Simulation summary

Crystal	Space group	System	experiment	Theory	Remark	Result
Hf4Zr	I4/m	-	-	GGA-PBEsol	-	formation energy from the elements 0.06 eV/atom
tetragonal Nb3Ru4Ir	I4/mmm	-	-	r²SCAN	-	mean atomic volume 15.2 A^3/atom
Cu2CdSiSeTe3	Cm	-1% uniaxial strain along [100]	-	PET-MAD-S 1.6 (machine-learned potential)	without LO-TO splitting	highest-frequency Γ mode without LO–TO splitting 363 cm-1
orthorhombic Al2B3As3Sb2	Imm2	-	-	HISS	-	mean atomic volume 18.8 A^3/atom
Heusler YCu2In	Fm-3m	-	-	GGA-PBEsol	-	C44 50.48 GPa; Poisson's ratio (Voigt–Reuss–Hill average) 0.308; longitudinal sound velocity vl (polycrystalline) 4.434 km s⁻¹; isotropic aggregate VS 2.336 km s⁻¹; Debye temperature from elastic constants 299.6 K
cubic AuZn	P213	-	AuZn (Pm-3m): volume 16.23 Å³/atom (diffraction)	DFT-LDA	-	mean atomic volume 15.0 A^3/atom
monoclinic Li3LuAs2	C2/m	-	-	WC	-	mean atomic volume 16.7 A^3/atom
monoclinic Zn4Hg2Se4TeS	Cm	-	-	r²SCAN	-	mean atomic volume 25.2 A^3/atom
tetragonal AlB3N4	P-4m2	at 6 GPa	-	DD-r2SCANH	-	calculated Eg 5.51 eV
trigonal Ru2Al2Ge	P-3m1	using the Co2Al2Ge cell parameters	-	GGA-PBEsol	-	DOS near EF (about ±0.2 eV) 0.444 states/eV per atom
tetragonal AgZn2AlO4	I-42m	-	-	PET-OMat-S (machine-learned potential)	-	mean atomic volume 12.6 A^3/atom
monoclinic TiO2 (titania)	P21/c	-	TiO2 (P42/mnm): volume 10.38 Å³/atom (diffraction)	r2SCAN+rVV10	-	mean atomic volume 24.1 A^3/atom
rhombohedral ordered Cd0.2Zn0.8Se	R3m	-	-	r²SCAN	-	mass per unit volume 5.345 g cm⁻³; mean nearest-neighbor separation 2.469 Å; lattice parameter along the a axis 4.059 Å; c 50.22 Å; mean distance between the selenium site and the 4 closest atoms 2.496 Å
tetragonal NbAs (niobium arsenide)	I41md	+1.8% [100]/[001] shear strain	unstrained NbAs (I41md): band gap 0 eV (metallic, no gap)	HSE	-	calculated Eg 0.00 eV
hexagonal Y3ZnIn2Al3	P-62m	-	-	optPBE-vdW	-	DOS near EF (about ±0.2 eV) 0.442 states/eV per atom
TaNbTi2C3	R3m	on the lattice of TaNbW2C3	-	WC	-	calculated Eg 0.00 eV
Na5PS	P4/mmm	-	-	SOGGA	doubtful	static k value 15.3
tetragonal BaO (barium monoxide)	P42/mnm	-	BaO (NaCl type, Fm-3m): smallest direct gap 3.98 eV (single crystal, 2 K, direct gap at X point)	HSE	-	calculated smallest direct gap 3.161 eV
NiAs-type MgSe	P63/mmc	+2% biaxial strain in the (0001) plane	unstrained MgSe (zincblende, F-43m): band gap 4.0 eV	HSE12	-	calculated Eg 3.37 eV
trigonal TaPd2P2	P-3m1	-	-	AM05	-	formation energy from the elements -0.52 eV/atom
rhombohedral ordered Mg0.75Zn0.25O	R-3m	-	-	DFT-LDA	-	mean atomic volume 9.2 A^3/atom
cubic Ti6Ga2O	Fm-3m	-	-	r²SCAN	without LO-TO splitting	highest-frequency Γ mode without LO–TO splitting 497 cm-1
cubic PtAgCu2	Fm-3m	-	-	HSE	-	calculated Eg 0.00 eV
tetragonal BaMg2In2	I4/mmm	using the BaMg2Au2 cell parameters	-	PET-MAD-S 1.6 (machine-learned potential)	without LO-TO splitting	highest-frequency Γ mode without LO–TO splitting 273 cm-1
InGa2N2As	P3m1	+2.4% biaxial strain in the (10-10) plane	-	GGA-PBEsol	-	DOS near EF (about ±0.2 eV) 0.112 states/eV per atom; energy relative to the unstrained structure 10.49 meV per atom; average in-plane stress (tensile positive) 4.284 GPa
rhombohedral Rb3CrO3F3	R3	-	-	GGA-PBEsol	-	mean atomic volume 17.7 A^3/atom
cubic TiS2	Fd-3m	-	TiS2 (P-3m1): formation enthalpy -407 kJ/mol (powder, thermochemical tables of Kubaschewski et al.)	WC	-	formation energy from the elements -1.45 eV/atom
orthorhombic ordered Cd0.25Zn0.75O	Amm2	-	Cd0.25Zn0.75O (alloy, P63mc): band gap 2.46 eV (film, near-band-edge luminescence)	HSE	-	calculated smallest direct gap 1.925 eV
monoclinic MnHgCl2	C2/m	+2.4% (010) biaxial strain, out-of-plane dimension fixed	-	TASK	-	largest local magnetic moment (spin contribution) 4.609 μB
Mg3CdO4	P3m1	-	-	WC	-	calculated Eg 1.16 eV
orthorhombic ordered In0.25Ga0.75As	Pmm2	-	In0.25Ga0.75As (alloy, F-43m): band gap 1.18 eV (film, strained on GaAs, optical measurement)	HSE	-	calculated Eg 0.89 eV
cubic ordered Sn0.375Si0.125Ge0.5	P-43m	-	-	r²SCAN	-	mean atomic volume 26.7 A^3/atom